When molybdenum dioxydibromide (MoO2Br2) (No. 9) is calculated with GW (G0W0@r2SCAN), the calculated E_gap is 2.8 eV.
We ran r2SCAN+rVV10 on La3SrSb3 (No. 198) and found that its Sr 4d partial density of states at the Fermi level per eV per Sr atom is 0.44, its La 5d partial density of states at the Fermi level per eV per La atom is 1.04, its La 4f partial density of states at the Fermi level per eV per La atom is 0.11, its Sb 5s partial density of states at the Fermi level per eV per Sb atom is 0.007 and its Sb 5p partial density of states at the Fermi level per eV per Sb atom is 0.11.
We ran DFT (r2SCAN) on NiCrAs (No. 189) and found that its (ρλ)_max (worst transport axis) is 38.4 ×10⁻¹⁶ Ω m² and its degree of transport spin polarisation is 16 %.
We ran DFT (r2SCAN) on RuAgF6 (No. 148) and found that its hole effective mass along the c axis is 28 m_e.
We ran hybrid DFT (HSE06) on LiIn2PaS6 (R3) and found that its calculated direct gap Eg^dir is 2.67 eV, its calculated band-gap energy (incl. SOC) is 2.60 eV and its calculated SOC-corrected minimum direct gap is 2.65 eV.
When HfPu2Rb3S6 (No. 12) is calculated with r2SCAN+rVV10, the modulus of the Pu atomic spin moment with SO coupling is 4.73 μB and the net spin magnetic moment including spin–orbit interaction is 10.67 μB per formula unit.
When GaSc5Ge2 (No. 140) is calculated with DFT (r2SCAN), the dip position in the reflection spectrum is 520 nm and the dip reflectance is 39 %.
We ran r2SCAN+rVV10 on C6H7Cl2N (No. 2) and found that its V/N is 10 Å3/atom. Measurements on it find a volume of 10.85 Å³/atom (133 K, diffraction).
When ScY3Ba3Se8 (No. 166) is calculated with r2SCAN+rVV10, the average Bader charge of Ba is 1.32 e, the average Bader charge of Y is 1.89 e, the average Bader charge of Sc is 1.78 e and the average Bader charge of Se is -1.42 e.
When hafnium fluoride (HfF4) (No. 14) is calculated with r2SCAN shifted to the HSE06 gap, the absorption threshold for vertical transitions at α = 1 μm⁻¹ is 9.01 eV, the calculated absorption onset energy minus bandgap is 0.29 eV, the absorption threshold for vertical transitions at α = 10 μm⁻¹ is 9.44 eV, the direct absorption coefficient at 589 nm is 0.00 per μm and the ideal PCE at 0.5 μm absorber thickness (direct transitions only) is 0.0 %.
We ran r2SCAN+U on barium cobalt tantalate (Ba3CoTa2O9) (No. 164) and found that its first-order pressure coefficient of the electronic gap is -28.7 meV/GPa, its calculated bandgap volume deformation potential αV is 4.35 eV, its calculated volume deformation potential of the minimum direct band gap is 4.00 eV, its slope of ln(magnetic moment) vs. ln(volume) is -0.03 and its hydrostatic bulk modulus is 151 GPa.
When Ca3AgAl3Si2 (P-62m) is calculated with DFT (r2SCAN), the Al–Si nearest-neighbor distance is 2.68 Å, the Ag–Al nearest-neighbor distance is 2.79 Å and the Ca–Ag nearest-neighbor distance is 2.97 Å.
We ran HSE06 + spin-orbit coupling on SnCu2SeS2 (No. 36) and found that its effective mass of electrons is 0.13 m_e.
When InAgCaSr (No. 216) is calculated with DFT (r2SCAN), the elastic stiffness constant C11 is 44.4 GPa, the elastic stiffness constant C12 is 30.3 GPa and the elastic stiffness constant C44 is 24.2 GPa.
We ran r2SCAN+U shifted to the HSE06 gap on UInSr2O6 (No. 14) and found that its principal refractive index at 589 nm (axis inclined 18° to c) is 1.98, its refractive index n along [010] at λ = 589 nm is 1.99 and its RI at 589 nm (vibration direction 17° from a) is 2.00.
We ran DFT (r2SCAN) on ZnPtPdSr2 (No. 44) (remark: metallic, and in good metals electrons carry most of the heat) and found that its Pugh's ratio B/G is 2.25, its longitudinal sound velocity is 3.63 km s⁻¹, its speed of sound (transverse waves) is 1.92 km s⁻¹, its mean sound velocity vm is 2.15 km s⁻¹, its Debye characteristic temperature is 222 K and its κL,min is 0.50 W/(m K).